When Os2BC3 (space group Fmm2) is calculated with r2SCAN (remark: without LO-TO splitting), the top zone-centre optical mode is 1373 1/cm.
When K₂CuAgHf₂Se₆ (space group #38) is calculated with SevenNet-0 (machine-learned potential) (remark: without LO-TO splitting), the top zone-centre optical mode is 186 1/cm.
When Cd₈S₃Se₄Te (space group #123) is calculated with PET-OMat-S (machine-learned potential) (remark: without LO-TO splitting), the top zone-centre optical mode is 221 1/cm.
We ran HSE06+D3(BJ) on C₂₉H₂₃OP (space group #9) (under 2 GPa) (remark: doubtful: the cell isn't fully relaxed; without LO-TO splitting) and found that its top zone-centre optical mode is 3287 1/cm.
We ran SevenNet-l3i5 (machine-learned potential) on ordered Sc₀.₅In₀.₅N (space group #156) (remark: without LO-TO splitting) and found that its top zone-centre optical mode is 596 1/cm.
When Co₃FePdNi₃ (space group #99) is calculated with MACE-MPA-0 (machine-learned potential) (remark: without LO-TO splitting), the top zone-centre optical mode is 243 1/cm.
When Sc₆Ga₂N (space group #225) is calculated with PBEsol (remark: without LO-TO splitting), the top zone-centre optical mode is 525 1/cm.
When germanium carbide (GeC) (space group #194) (-1.2% uniaxial strain parallel to [0001]) is calculated with r²SCAN+rVV10 (remark: without LO-TO splitting), the top zone-centre optical mode is 868 1/cm.
We ran r²SCAN+D3(BJ) on C₂₄H₂₀O₄ (space group #14) (remark: without LO-TO splitting) and found that its top zone-centre optical mode is 3263 1/cm.
When NiCoSn₄ (space group #97) is calculated with PET-OMat-S (machine-learned potential) (remark: without LO-TO splitting), the top zone-centre optical mode is 194 1/cm.
When LaGa2 (space group P6/mmm) (+1% uniaxial strain along [1-100]) is calculated with HISS (remark: without LO-TO splitting), the top zone-centre optical mode is 254 1/cm.
When CsNa₂TaTeSe₃ (space group #8) is calculated with SevenNet-0+D3(BJ) (machine-learned potential) (remark: doubtful: it relaxed to a cell whose proportions differ from the given one's by over 8%; without LO-TO splitting), the top zone-centre optical mode is 270 1/cm.
We ran EAM (force field) on TiTaFePt (space group #216) (remark: without LO-TO splitting) and found that its top zone-centre optical mode is 237 1/cm.
We ran PET-MAD-S 1.6+D3(BJ) (machine-learned potential) on C₆H₈N₂ (space group #14) (under 4.5 GPa) (remark: without LO-TO splitting) and found that its top zone-centre optical mode is 3179 1/cm.
We ran PET-OMat-S (machine-learned potential) on MgZn6Te7 (space group R3m) (remark: without LO-TO splitting) and found that its top zone-centre optical mode is 276 1/cm.
We ran PBEsol on CaZnOTe (space group P63mc) (remark: without LO-TO splitting) and found that its top zone-centre optical mode is 570 1/cm.
When carbon dioxide (CO₂) (space group #136) (under 2 GPa) is calculated with rVV10 (remark: without LO-TO splitting), the top zone-centre optical mode is 2279 1/cm. Experiment gives CO2 (alpha-CO2 (cubic), Pa-3) a highest zone-centre phonon of 2344 cm⁻¹ (film, 65 K, infrared transmission spectroscopy).
When C₃S₈ (space group #2) (under 2 GPa) is calculated with MACE-MPA-0+D3(BJ) (machine-learned potential) (remark: without LO-TO splitting), the top zone-centre optical mode is 1411 1/cm.
When Be₂Hg₃SSe₄ (space group #160) is calculated with MACE-MPA-0 (machine-learned potential) (remark: without LO-TO splitting), the top zone-centre optical mode is 538 1/cm.
We ran PET-OMat-S (machine-learned potential) on CuTiN₂ (space group #62) (remark: without LO-TO splitting) and found that its top zone-centre optical mode is 664 1/cm.
We ran SevenNet-l3i5 (machine-learned potential) on Ag₄SbBi (space group #216) (remark: without LO-TO splitting) and found that its top zone-centre optical mode is 200 1/cm.
When Cu₆MgGe (space group #123) is calculated with PBEsol (remark: without LO-TO splitting), the top zone-centre optical mode is 307 1/cm.
We ran PBEsol on CaCoF₆ (space group #166) (remark: doubtful; without LO-TO splitting) and found that its top zone-centre optical mode is 622 1/cm.
When Ge₂ZrTiO₆ (space group #6) is calculated with MACE-MPA-0 (machine-learned potential) (remark: without LO-TO splitting), the top zone-centre optical mode is 671 1/cm.
We ran PBEsol on cubic Laves phase uranium dialuminide (remark: without LO-TO splitting) and found that its top zone-centre optical mode is 451 1/cm.
We ran PBEsol on InAl₂ (space group #164) (-1% isotropic strain within the (0001) plane) (remark: without LO-TO splitting) and found that its top zone-centre optical mode is 256 1/cm.
We ran PBEsol on Pt₅GaAs (space group #123) (remark: without LO-TO splitting) and found that its top zone-centre optical mode is 246 1/cm.
We ran SevenNet-0 (machine-learned potential) on In₇P₅Sb₂ (space group #160) (remark: without LO-TO splitting) and found that its top zone-centre optical mode is 311 1/cm.
We ran PET-OMat-S (machine-learned potential) on FeRuIr₄ (space group #10) (remark: without LO-TO splitting) and found that its top zone-centre optical mode is 249 1/cm.
When cadmium aluminate (CdAl₂O₄) (space group #160) is calculated with r²SCAN+D3(BJ) (remark: without LO-TO splitting), the top zone-centre optical mode is 818 1/cm.
We ran r²SCAN+D3(BJ) on C₁₂H₁₆Cl₄N₂O₆Pt (space group #2) (under 2 GPa) (remark: without LO-TO splitting) and found that its top zone-centre optical mode is 3663 1/cm.
When FePt₂Mn₆ (space group #12) is calculated with MACE-MPA-0 (machine-learned potential) (remark: not the ground state; without LO-TO splitting), the top zone-centre optical mode is 192 1/cm.